Simulation summary

* AuRb (Pnma): HSE06 computed band gap E$_{g}$ 0.84 eV
* CsInSe$_{2}$O$_{6}$ (R$\bar{3}$m): HSE06 computed band gap E$_{g}$ 5.18 eV
* MgTh$_{2}$Si$_{2}$ (P4/mbm): PBEsol E$_{form}$ -0.61 eV per atom
* InTl$_{3}$Cl$_{4}$ (P4mm): r2SCAN+rVV10 min. optical phonon freq. (Γ point) 17 cm^-1, top of the phonon spectrum at Γ with the LO–TO correction applied 187 cm^-1, mean polar phonon frequency 36 cm^-1
* K$_{3}$RhO$_{6}$H$_{6}$ (R$\bar{3}$c): r2SCAN+rVV10 magnetic moment per atom 0.00 μ_B/atom
* LiSc2Os (Fm-3m): r2SCAN E$_{form}$ -0.32 eV per atom
* In$_{2}$PtNa (Fm$\bar{3}$m), wavelength: 633, thickness: 10: PBE b* (yellowness/blueness) 9, chroma C* 11, flat-surface absorptance averaged over the solar spectrum 31 %, daylight transmission through a film of thickness 10 nm 22 %, photon-energy span of the hyperbolic band 0.00 eV
* TlNa (Fd$\bar{3}$m): r2SCAN V/N 26.2 Å^3/atom; vs measured: volume 25.97 Å³/atom (diffraction)
* In$_{2}$Tl$_{2}$Sr (I4/mmm): r2SCAN V/N 30.8 Å^3/atom
* Li3PdH4 (P-3m1): PBEsol ρ 3.31 g/cm³, N(E$_{F}$) 0.05 per eV per atom
* LiSbS2 (Pna21): r2SCAN+rVV10 V/N 20.5 Å^3/atom
* Mg$_{2}$Li$_{2}$Ge$_{2}$Te$_{5}$ (P$\bar{3}$m1): r2SCAN+rVV10 ρ 5.09 g/cm³, energy relative to competing phases 61 meV per atom, cohesive energy 3.16 eV per atom
* AgPt (P6$_{3}$/mmc): r2SCAN magnetic moment per atom 0.00 μ_B/atom
* YMgAl (P-62m): LDA V/N 22.4 Å^3/atom
* LiBe$_{2}$BO$_{3}$F$_{2}$ (Ccc2): r2SCAN E$_{form}$ -3.01 eV per atom
* In$_{2}$Cu$_{2}$SiS$_{6}$ (Cc): HSE06 E$_{form}$ -0.63 eV per atom